crystal, symmetry, system, method, remark, volume per atom [A^3/atom], experimental value
tetragonal RbCdSb, "P4/nmm, no. 129", -, PET-OMAD-S (machine-learned potential), -, 33.0, -
hexagonal HfWAl, "P-6m2, no. 187", -, PW91, -, 17.9, -
orthorhombic MgGaAlO4, "Imma, no. 74", -, PET-OMAD-S (machine-learned potential), -, 10.0, -
InCu2VF7, Imma, -, PBE+U, -, 14.3, -
tetragonal HfZrGe2O8, "I-4m2, no. 119", -, GGA-PBE, -, 12.1, -
monoclinic PbRu3O8, "C2/m, no. 12", -, GGA-PBE, -, 11.9, -
body-centered cubic Rb, -, -, SevenNet-l3i5 (machine-learned potential), -, 96.6, "volume = 87.10 Å³/atom (5 K, diffraction)"
Ruddlesden-Popper Sr2SnO4, "I4/mmm, no. 139", +1.5% (001) biaxial strain, GGA-PBE, -, 15.7, -
trigonal MnI2, "P-3m1, no. 164", pressure: 4 GPa, DFT-LDA, not the ground state, 27.6, -
rhombohedral Cd3ZnS2Se2, "R3m, no. 160", -3% (11-20) biaxial strain, GGA-PBEsol, -, 24.3, -
tetragonal SnSi4C5, "I-4m2, no. 119", -, MACE-MPA-0 (machine-learned potential), -, 11.6, -
RhCo2Pt3, P4/mmm, +1% uniaxial strain along [100], GGA-PBE, -, 14.0, -
LiInO2, I41/amd, +1% uniaxial strain along [001], PET-OMAD-S (machine-learned potential), -, 11.0, -
Zn3VN3, P63/mmc, -, PET-OMAD-S (machine-learned potential), -, 11.9, -
Ti2Ni, I4/mcm, -, r²SCAN, -, 14.7, Ti2Ni (Fd-3m): volume = 15.11 Å³/atom (diffraction)
rhombohedral In4B3P7, "R3m, no. 160", -, GGA-PBE, -, 19.7, -
tetragonal InGa2PBi2, "I-4m2, no. 119", -3% (001) biaxial strain, GGA-PBEsol, -, 28.5, -
WMo3S3Se5, P3m1, -, PET-MAD-S 1.6+D3(BJ) (machine-learned potential), -, 19.5, -
rhombohedral Li3VTe3S, "R3m, no. 160", -, GGA-PBE, -, 33.3, -
hexagonal SiSe2, "P6222, no. 180", -, r²SCAN, -, 31.7, SiSe2 (Ibam): volume = 28.25 Å³/atom (diffraction)
trigonal W3NbS4Te4, "P3m1, no. 156", +1.2% (0001) biaxial strain, r²SCAN+D3(BJ), -, 22.1, -
MgCuSe2, P3m1, -, AM05, -, 23.1, -
orthorhombic perovskite BaTiO3, -, +2% (001) biaxial strain, DFT-LDA, -, 12.8, unstrained BaTiO3 (Amm2): volume = 12.87 Å³/atom (diffraction)
rhombohedral RuIr3O8, "R-3, no. 148", -0.8% (0001) biaxial strain, AM05, -, 9.5, -